Calculated properties

rocksalt LiCl / r²SCAN / a-axis length 5.117 Å / calculated density 2.101 g/cm3 / mean nearest-neighbour distance 2.559 Å / minimum interatomic distance 2.559 Å; vs lab value: a = 5.14 Å (rock-salt, 323 K, salt in PDMS foam, dry N2, partly dehydrated, in situ XRD), density = 2.05 g/cm³ (initial density of shock-compression sample)
trigonal WMoAl10 (space group P312), gallium substitutional on aluminum (site 4 of 5), 1 in 30 / GGA-PBE / a-axis length 4.916 Å / lattice parameter c 8.881 Å / average distance from the impurity site to the 12 nearest atoms 2.808 Å / atomic volume change ΔΩ/Ω_0 0.139 %
tetragonal SrTiO3 (space group I4/mcm), Zr substituting for Ti, 1 in 8 / GGA-PBEsol / a-axis length 5.539 Å / lattice parameter c 7.881 Å / average distance from the impurity site to the 6 nearest atoms 2.055 Å / atomic volume change ΔΩ/Ω_0 2.427 %
tetragonal Li2Sn5 (space group P4/mbm) / GGA-PBEsol / a-axis length 10.16 Å / lattice parameter c 3.112 Å / calculated density 6.275 g/cm3 / mean nearest-neighbour distance 3.007 Å / minimum interatomic distance 2.946 Å; vs lab value: a = 10.274, c = 3.125 Å (diffraction)
trigonal TaNbC (space group P3m1) / GGA-PBE / a-axis length 3.129 Å / lattice parameter c 4.974 Å
HfVO4 (space group Cmmm) / GGA-PBEsol / a-axis length 6.527 Å / cell length b 6.590 Å / lattice parameter c 3.080 Å / calculated density 7.356 g/cm3 / mean nearest-neighbour distance 1.951 Å / average bond length from Hf to its 6 closest atoms 2.060 Å
hexagonal WMoSe4 (space group P-6m2), tantalum substitutional on tungsten, 1 in 4 / r2SCAN+D3(BJ) / a-axis length 3.324 Å / lattice parameter c 12.93 Å / average distance from the impurity site to the 6 nearest atoms 2.559 Å / atomic volume change ΔΩ/Ω_0 0.591 %
HfZrSi2, (010) slab, about 11 Å thick (on the ordered crystal's own axes) / GGA-PBE / a-axis length 3.798 Å / cell length b 6.958 Å / mean nearest-neighbour distance 2.574 Å / thickness between the outermost atoms 9.513 Å
hexagonal MgY2C2 (space group P-6m2), silver substitutional on magnesium, 1 in 7 / GGA-PBEsol / a-axis length 3.722 Å / lattice parameter c 7.430 Å / average distance from the impurity site to the 3 nearest atoms 2.164 Å / atomic volume change ΔΩ/Ω_0 -0.305 %
orthorhombic Nb2O5 (space group Pbam), fluorine substitutional on oxygen (site 2 of 3), 1 in 20 / GGA-PBE / a-axis length 5.680 Å / cell length b 12.27 Å / lattice parameter c 3.570 Å / average distance from the dopant site to its nearest neighbor 1.923 Å / atomic volume change ΔΩ/Ω_0 -0.524 %
monoclinic Ge5SiN8 (space group Pm) / r²SCAN / a-axis length 7.966 Å / cell length b 3.052 Å / lattice parameter c 7.979 Å
triclinic Bi4S3Te3 (space group P-1) / PBE+D3(BJ) / a-axis length 4.189 Å / cell length b 7.132 Å / lattice parameter c 10.08 Å
rhombohedral SrHfP2 (space group R-3m) / GGA-PBEsol / a-axis length 3.852 Å / lattice parameter c 20.41 Å
monoclinic WMoO6 (space group Pc) / r²SCAN / a-axis length 5.281 Å / cell length b 5.157 Å / lattice parameter c 7.759 Å
rhombohedral Hg2Mg3S4Se (space group R3m) / GGA-PBEsol / a-axis length 4.116 Å / lattice parameter c 49.87 Å / calculated density 4.639 g/cm3 / mean nearest-neighbour distance 2.493 Å / minimum interatomic distance 2.445 Å
rhombohedral In2O3 / GGA-PBE / a-axis length 5.564 Å / lattice parameter c 14.72 Å; vs lab value: a = 5.487, c = 14.51 Å (α, corundum)
TiSi2O6 (space group C222) / LDA / a-axis length 5.123 Å / cell length b 9.369 Å / lattice parameter c 5.798 Å
FeS, sheet / LDA / a-axis length 3.519 Å / mean nearest-neighbour distance 2.133 Å / thickness between the outermost atoms 2.410 Å / average bond length from S to its 4 closest atoms 2.133 Å
monoclinic GaNbSi2 (space group P21) / GGA-PBEsol / a-axis length 4.745 Å / cell length b 5.082 Å / lattice parameter c 5.013 Å / calculated density 6.044 g/cm3 / mean nearest-neighbour distance 2.561 Å / interaxial angle β in the conventional cell 95.96 deg
trigonal WMoSeTe3 (space group P3m1), antimony substitutional on tellurium (site 2 of 3), 1 in 12 / rev-vdW-DF2 / a-axis length 3.485 Å / lattice parameter c 13.59 Å / average distance from the impurity site to the 3 nearest atoms 2.780 Å / atomic volume change ΔΩ/Ω_0 -1.083 %
trigonal CdZn5O6 (space group P3m1), iron substitutional on zinc (site 2 of 5), 1 in 15 / GGA-PBE / a-axis length 3.325 Å / lattice parameter c 16.36 Å / average distance from the impurity site to the 4 nearest atoms 1.972 Å / atomic volume change ΔΩ/Ω_0 0.395 %
BiSb3Se4Te2 (space group P1), Si substituting for Sb (site 1 of 3), 1 in 9 / PBE+D3(BJ) / a-axis length 4.093 Å / cell length b 7.119 Å / lattice parameter c 9.915 Å / average distance from the impurity site to the 3 nearest atoms 2.441 Å / atomic volume change ΔΩ/Ω_0 -1.891 %
tetragonal MgIn2S4 (space group I41/amd) / GGA-PBEsol / a-axis length 7.610 Å / lattice parameter c 10.75 Å
hexagonal HAl5O8 (space group P63mc), tin substitutional on aluminum (site 2 of 3), 1 in 10 / r²SCAN / a-axis length 5.664 Å / lattice parameter c 9.109 Å / average distance from the impurity site to the 6 nearest atoms 2.190 Å / atomic volume change ΔΩ/Ω_0 7.248 %